pyrite-type CoSe2 by vdW-DF3-opt2 -> unit-cell parameter a 5.790 Å; vs measured: a = 5.85 Å (C2 (pyrite type))
L12 LiAl3 by RPBE -> B_0 62 GPa
Ni3TeO6 (space group R3) by vdW-DF3-opt2 -> magnetization M 0.2 μ_B/atom
layered perovskite La2Ti2O7 (space group P21) by optB88-vdW -> unit-cell parameter a 7.805 Å, cell length b 5.573 Å, unit cell dimension c 13.110 Å, unit cell parameter beta 98.61 degrees; vs measured: a = 7.809, b = 5.546, c = 13.014 Å (powder diffraction, on the paper's own axes)
iron arsenide Fe2As (space group P4/nmm) by PBE0 -> volume per atom 14 Å^3/atom; vs measured: volume = 13.10 Å³/atom (diffraction)
chromium carbide Cr7C3 (space group Pnma) by DFT (r2SCAN) -> Cr spin moment 1.27 Bohr magnetons
AlOCl (space group Pmmn) by RPBE (remark: it relaxed far from the starting structure) -> unit-cell parameter a 3.198 Å, cell length b 3.697 Å, unit cell dimension c 9.386 Å; vs measured: a = 3.61, b = 3.62, c = 7.67 Å (diffraction, on the paper's own axes)
CuSe3Br (space group Pmna) by DFT (LDA) -> elastic modulus C33 76.7 GPa, elastic modulus C44 17.2 GPa, elastic modulus C66 12.3 GPa
Ti-Ag compound Ti2Ag (space group I4/mmm) by MACE-MPA-0 (a learned potential that was trained on PBE), at its own relaxed structure and not DFT's -> E_form -0.1 eV/atom; vs measured: formation enthalpy = -6.901 kJ/mol (powder, direct synthesis calorimetry)
α-Mn3O4 by r2SCAN+D4 (remark: without LO-TO splitting) -> highest optical phonon frequency at Γ 631 1/cm; vs measured: highest zone-centre phonon = 660 cm⁻¹ (tetragonal spinel, single crystal, 300 K, Raman scattering)
monoclinic Cu2GeS3 (space group Cc) by BEEF-vdW -> E_form -0.3 eV/atom; vs measured: formation enthalpy = -213.7 kJ/mol (298 K, EMF)
Mg3Cd (space group P63/mmc) by rVV10 -> unit-cell parameter a 6.287 Å, unit cell dimension c 5.100 Å; vs measured: a = 6.306, c = 5.08 Å (DO19)
BiPS4 (space group Ibca) by HSE06+D3 -> calculated bandgap energy 2.3 eV
MnP-type NiSi by MS2 -> rigidity modulus μ of the isotropic aggregate 89.3 GPa, aggregate Young's modulus 230 GPa, isotropic Poisson ratio ν 0.288, elastic modulus C11 287 GPa, elastic modulus C12 178 GPa, elastic modulus C13 96.2 GPa; vs measured: NiSi (Pnma): Young's modulus = 132 GPa (average for polycrystalline thin film)
marcasite CrSb2, on the r2SCAN structure by hybrid DFT (HSE06) -> calculated bandgap energy 0.0 eV; vs measured: band gap = 0.07 eV (marcasite)
beta-Bi2Mo2O9 by SCAN -> volume per atom 15 Å^3/atom; vs measured: volume = 14.81 Å³/atom (diffraction)